Simulation summary

Within PBE, Pd substituting for Ir in TaIrCo2 (P4/mmm) (1 in 8) is found to have a unit cell dimension a of 3.770 Å, a c-axis length of 3.701 Å, a ⟨d_NN⟩ (dopant site, 12-fold coordination) of 2.662 Å and an atomic volume change ΔΩ/Ω_0 of 0.060 %.

As measured, SiO2 (P63/mmc) has a = 5.01, c = 8.18 Å (α-tridymite, hexagonal cell) and a density of 2.22 g/cm³ (β2-tridymite (high), high-temperature phase). Within PBE, β-tridymite silicon dioxide is found to have a unit cell dimension a of 5.279 Å, a c-axis length of 8.616 Å, a mass density of 1.919 g/cm³, an avg. NN distance r_NN of 1.616 Å and an average distance from Si to its 4 nearest neighbors of 1.616 Å.

A Ca dopant on an Y site in yttrium antimonide (F-43m) (1 of 16 replaced) was studied in r2SCAN, where its unit cell dimension a equals 6.955 Å, its ⟨d_NN⟩ (dopant site, 4-fold coordination) equals 3.141 Å and its atomic volume change ΔΩ/Ω_0 equals 0.637 %.

A P dopant on a S site in a sheet of TiSTe (+3% in-plane biaxial strain, 1 in 12 substituted) was studied in PBEsol, where its unit cell dimension a equals 3.626 Å, its out-of-plane distance between the outermost atoms equals 3.070 Å, its ⟨d_NN⟩ (dopant site, 3-fold coordination) equals 2.381 Å and its relative change in area per atom equals 0.000 %.

indium monotelluride (P-6m2) was studied in PBE+D3(BJ), where its unit cell dimension a equals 4.325 Å and its c-axis length equals 17.37 Å.

NbMoSe4 (P-6m2) was studied in r2SCAN+D3(BJ), where its unit cell dimension a equals 3.379 Å and its c-axis length equals 12.87 Å.

A Cl dopant on an O site (site 3 of 3) in double perovskite tricalcium tungstate (4.17% Cl doping) was studied in r2SCAN, where its unit cell dimension a equals 5.663 Å, its length of lattice vector b equals 5.865 Å, its c-axis length equals 9.797 Å, its mean nearest-neighbor distance d_NN of the dopant site equals 2.534 Å and its atomic volume change ΔΩ/Ω_0 equals 3.093 %.

MgCdPI (P3m1) (at a (0001) biaxial strain of -1%, indices referred to the ordered structure's axes) was studied in PBE, where its unit cell dimension a equals 4.302 Å and its c-axis length equals 8.188 Å.

Within PBEsol, GeSi2 (P3m1) is found to have a unit cell dimension a of 3.903 Å, a c-axis length of 9.547 Å, a mass density of 3.397 g/cm³, an avg. NN distance r_NN of 2.378 Å and a smallest separation between two non-hydrogen atoms of 2.352 Å.

In the lab, WSi2 (I4/mmm) shows a = 3.214, c = 7.831 Å (tetragonal MoSi2-type, powder X-ray diffraction). Within PBE, tetragonal tungsten disilicide (I4/mmm) is found to have a unit cell dimension a of 3.230 Å and a c-axis length of 7.868 Å.

A Sb dopant on a Ti site in TaTiCN (P4/mmm) (1 of 8 replaced) was studied in PBE, where its unit cell dimension a equals 3.120 Å, its c-axis length equals 4.415 Å, its ⟨d_NN⟩ (dopant site, 6-fold coordination) equals 2.236 Å and its atomic volume change ΔΩ/Ω_0 equals 2.660 %.

Within PBE, a C dopant on a N site in willemite-II silicon nitride (6.25% C doping) is found to have a unit cell dimension a of 6.518 Å, a ⟨d_NN⟩ (dopant site, 3-fold coordination) of 1.832 Å and an atomic volume change ΔΩ/Ω_0 of 1.210 %.

A (10-10) film of AlN (about 8 Å thick) was studied in PBEsol, where its unit cell dimension a equals 3.114 Å, its length of lattice vector b equals 4.984 Å, its avg. NN distance r_NN equals 1.823 Å and its out-of-plane distance between the outermost atoms equals 6.205 Å.

A 2D form of ZrSnS2Se2 was studied in r2SCAN, where its unit cell dimension a equals 3.746 Å, its length of lattice vector b equals 6.589 Å, its avg. NN distance r_NN equals 2.587 Å, its out-of-plane distance between the outermost atoms equals 3.045 Å and its average distance from Zr to its 6 nearest neighbors equals 2.653 Å.

Within r2SCAN, Pb2HfTiO6 (lead hafnium titanium oxide) (I4mm) is found to have a unit cell dimension a of 5.671 Å and a c-axis length of 8.318 Å.

Within PBEsol, ScBiAl2O6 (scandium bismuth aluminum oxide) (R3) is found to have a unit cell dimension a of 5.224 Å, a c-axis length of 13.17 Å, a mass density of 6.462 g/cm³, an avg. NN distance r_NN of 1.955 Å and an average distance from Al to its 6 nearest neighbors of 1.923 Å.

As measured, CoPt (P4/mmm) has a = 2.691, c = 3.684 Å (diffraction). As measured, CoPt (phase not stated) has a density of 15.7 g/cm³ (X-ray density). Within PBE, fct CoPt is found to have a unit cell dimension a of 2.690 Å, a c-axis length of 3.728 Å, a mass density of 15.63 g/cm³, an avg. NN distance r_NN of 2.663 Å and a separation of the closest pair of atoms of 2.663 Å.

Within PBE, a Sn dopant on an Al site in Cu-Al compound Cu3Al (P4/mmm) (1 of 8 replaced) is found to have a unit cell dimension a of 3.746 Å, a c-axis length of 3.673 Å, a ⟨d_NN⟩ (dopant site, 12-fold coordination) of 2.698 Å and an atomic volume change ΔΩ/Ω_0 of 1.976 %.

Within LDA, In2GaN3 (indium gallium nitride) (P3m1) is found to have a unit cell dimension a of 3.381 Å and a c-axis length of 16.58 Å.

HfTaB2 (hafnium tantalum boride) (P4/mmm) was studied in r2SCAN, where its unit cell dimension a equals 3.318 Å, its c-axis length equals 4.688 Å, its mass density equals 12.26 g/cm³, its avg. NN distance r_NN equals 2.344 Å and its separation of the closest pair of atoms equals 2.344 Å.

A Bi dopant on a W site in Ta3WN4 (tantalum tungsten nitride) (P-6m2) (1 of 4 replaced) was studied in PBE, where its unit cell dimension a equals 2.970 Å, its c-axis length equals 11.68 Å, its ⟨d_NN⟩ (dopant site, 6-fold coordination) equals 2.408 Å and its atomic volume change ΔΩ/Ω_0 equals 3.301 %.

the Au-Ag compound AuAg (R-3m) was studied in PBE, where its unit cell dimension a equals 2.921 Å, its c-axis length equals 14.47 Å, its mass density equals 14.20 g/cm³, its avg. NN distance r_NN equals 2.921 Å and its separation of the closest pair of atoms equals 2.921 Å.

Within PBEsol, an As dopant on a Si site (site 2 of 2) in NiSi3P4 (Fmm2) (+0.75% biaxial strain in the (110) plane, 1/12 doping) is found to have a unit cell dimension a of 7.291 Å, a length of lattice vector b of 7.356 Å, a c-axis length of 10.43 Å, a ⟨d_NN⟩ (dopant site, 4-fold coordination) of 2.378 Å and an atomic volume change ΔΩ/Ω_0 of 0.350 %.

Within PBEsol, Pb3MgSe2Te2 (R-3m) is found to have a unit cell dimension a of 4.317 Å and a c-axis length of 42.79 Å.